Simulation summary

* cotunnite-type PbBr₂: r2SCAN+rVV10 formation energy -1.1 eV/atom [experiment: formation enthalpy = -278.7 kJ/mol, or -0.9628 eV/atom (standard enthalpy quoted from a thermochemical table)]
* MnZnGe₂O₆ [R3]: HSE06 calculated minimum direct band gap 3.13 eV, theoretical density 5.90 g/cm3, decomposition energy ΔEd (compound minus competing phases) 28 meV per atom
* Sn₃Au₂ [P6₃/mmc]: r2SCAN+rVV10 formation energy -0.1 eV/atom
* Ni₄Sc₅Si₆(011) surface [Immm], NM calculation: r2SCAN surface energy per unit area 1.6 J/m2
* Al₇Mg₅O₁₆ [P2/m]: r2SCAN+rVV10 (remark: 66% if the elements aren't told apart) fraction of the Wulff shape covered by the predominant {hkl} family 39 %
* LiAlMo2O8 [P-1], (10-1) surface: HSE06, as a correction to r2SCAN+rVV10 (remark: about 0.6 eV more on a face of like energy) IP_HSE06 9.17 eV, HSE06 electron affinity 4.16 eV
* Ga₂BaSiSe₆ [P1]: PBEsol ΔSCF, scaled to measurement estimated lowest 4f→5d absorption energy of Ce³⁺ 3.53 eV
* SnZnP₄O₁₂ [C2/c]: HSE06 calculated Eg 5.3 eV
* Pt₂Y₃ [R3̄]: r2SCAN+rVV10 (remark: the magnetic order is undecided) net magnetic moment μ 0.1 Bohr magnetons per atom
* Bi₃AsS₃(001) surface [P2₁/m]: r2SCAN+rVV10 surface energy per unit area 0.3 J/m2
* Sn₈NiCd₇Cu₁₆S₃₂ [Fmm2]: r2SCANh theoretical density 4.75 g/cm3, decomposition energy ΔEd (compound minus competing phases) 1 meV per atom
* Ta₂ZrC₂(010) surface [Immm]: r2SCAN surface energy per unit area 2.3 J/m2
* Pb8Ti8O23 [Pm]: r2SCAN+U K0 63 GPa
* CuPbAsO₄ [P1̄]: r2SCAN self-trapped hole level depth 1.06 eV, stabilisation energy of the self-trapped hole relative to the delocalised hole 0.48 eV
* TiYSbO₆ [Pna2₁]: derived from HSE06, and from the study of doping limits (r2SCAN, against HSE06's band edges) width of the Fermi-level window between the doping limits 1.41 eV
* NaPd3O4 [Pm-3n], neutral O vacancy: r2SCAN ΔM_tot per vacancy 0.00 μB
* SnTe₂(213) surface [I4/mcm]: r2SCAN+rVV10 surface energy per unit area 0.3 J/m2
* Mo₂Th₂C₃ [C2/m], neutral vacant C site (VC), under carbon-rich conditions: r2SCAN E_f 1.9 eV
* IrCa₃ [Pnma]: r2SCAN elastic shear modulus 20 GPa, modulus of elasticity 52 GPa
* In₂MgCu₂S₅ [C222₁]: derived from HSE06, and from the study of doping limits (r2SCAN+rVV10, against HSE06's band edges) width of the Fermi-level window between the doping limits 0.85 eV
* Pd5Se2 [C2/c]: r2SCAN theoretical density 9.97 g/cm3, decomposition energy ΔEd (compound minus competing phases) 38 meV per atom, cohesive energy per atom 3.85 eV/atom, electronic density of states at the Fermi level N(EF) 0.52 per eV per atom
* Ni₂SrSi₂N [I4/mmm]: r2SCAN theoretical density 5.27 g/cm3, decomposition energy ΔEd (compound minus competing phases) 25 meV per atom, cohesive energy per atom 5.03 eV/atom, electronic density of states at the Fermi level N(EF) 0.32 per eV per atom
* SmBN₂ [R3̄c]: HSE06 (remark: 4f levels left out) calculated Eg 3.4 eV
* BeCu₂GeSe₄ [I4̄]: r2SCAN+rVV10 formation energy -0.5 eV/atom
* Mg₂BaSi₂O₇ [C2/c]: r2SCAN theoretical density 3.72 g/cm3, decomposition energy ΔEd (compound minus competing phases) 3 meV per atom, cohesive energy per atom 6.04 eV/atom
* LuYO₄ [Cm]: r2SCAN+U ΔSCF, scaled to measurement estimated lowest 4f→5d absorption energy of Ce³⁺ 2.91 eV
* V₂TiC₃(103) surface [Immm]: r2SCAN workfunction 4.0 eV
* ZnSnBiAs [R3m], (01-12) surface: RPBE surface energy per unit area 0.2 J/m2
* ZrHf₂Ge₂ [P4/mbm]: r2SCAN theoretical density 10.38 g/cm3, decomposition energy ΔEd (compound minus competing phases) 29 meV per atom, cohesive energy per atom 6.02 eV/atom, electronic density of states at the Fermi level N(EF) 0.68 per eV per atom
* zircon-type HfSiO₄: r2SCAN, Reuss's bound at 300 K BR (300 K, r2SCAN) 228.3 GPa
* α-WB(110) surface [I4₁/amd]: r2SCAN surface energy per unit area 2.5 J/m2
* HgRbI₃ [P2₁/c]: HSE06 calculated minimum direct band gap 3.08 eV